| formula | space group | system | functional | remark | result | experiment |
|---|---|---|---|---|---|---|
| orthorhombic Pd₂Sn | Pnma, No. 62 | W_Sn defect, sublattice concentration 1/8 | r2SCAN | - | density of states within about 0.4 eV of the Fermi energy 0.459 states/eV per atom | - |
| orthorhombic Ta₅Ru₆Pt | Immm, No. 71 | (010) surface, 10.2 Å thin film | r2SCAN | - | calculated band gap Eg 0.00 eV | - |
| rhombohedral Cd₅ZnS₃Se₃ | R3, No. 146 | Sb_Se defect (site 3 of 3), sublattice concentration 1/12 | r2SCAN | - | a-axis lattice constant 7.240 Å; lattice parameter c 20.75 Å; avg. dopant–NN distance (4 neighbors) 2.731 Å; volume change per atom 0.821 % | - |
| orthorhombic In₅P₃Sb₂ | Imm2, No. 44 | - | r2SCAN | - | volume 29.2 Å^3/atom | - |
| hexagonal In₂AlAs₃ | P6₃mc, No. 186 | (101̄0) surface, 10.9 Å thin film | HSE06 | - | calculated band gap Eg 1.42 eV | - |
| MgYCo4 | F-43m | - | WC | - | density of states within about 0.4 eV of the Fermi energy 1.171 states/eV per atom; spin polarization near EF -61.11 %; largest on-site spin moment 1.333 μ_B | ordered moment 1 μB (for Co, spontaneous magnetization per Co atom) |
| hexagonal Ca₅Ir₃O₁₂ | P6̄2m, No. 189 | Sn_Ir defect, sublattice concentration 1/6 | HSE06 | - | ΔE_sub -2.72 eV | - |
| GaSF | - | Br_S defect in a sheet, sublattice concentration 1/12 | r2SCAN+D4 | doubtful | vacuum work function 2.97 eV | - |
| MgPb6S7 | C2/m | (001) surface, 9.1 Å film | HSEsol | - | calculated band gap Eg 1.84 eV | - |
| Pt2NiAg | - | (11-20) film, about 8 Å thick, with Au for the outermost Ag | HSE12 | doubtful | vacuum work function 4.62 eV | - |
| tetragonal TaNbMo₆ | P4/mmm, No. 123 | - | r2SCAN | - | a-axis lattice constant 4.501 Å; lattice parameter c 6.366 Å | - |
| trigonal Ca₆Sn₂O | P3̄m1, No. 164 | - | PBEsol | without LO-TO splitting | highest Γ-point phonon frequency 301 cm⁻¹ | - |
| Sc4Ir7Ge6 | Im-3m | Ag substituting for Ir (6-fold site), 7.14% Ag | OFR2 | - | density of states within about 0.4 eV of the Fermi energy 0.398 states/eV per atom | - |
| PtPb2 | I4/mcm | (100) surface, 10.5 Å film | AM05 | - | surface energy 0.56 J/m2 | - |
| tetragonal Co₂HfSi₂ | I4/mmm, No. 139 | Zn_Co defect, sublattice concentration 1/10 | HSE06 | - | density of states within about 0.4 eV of the Fermi energy 0.316 states/eV per atom | - |
| tetragonal Fe₄Ir | I4/m, No. 87 | (110) surface, 13.7 Å thin film | TM | - | calculated band gap Eg 0.00 eV | - |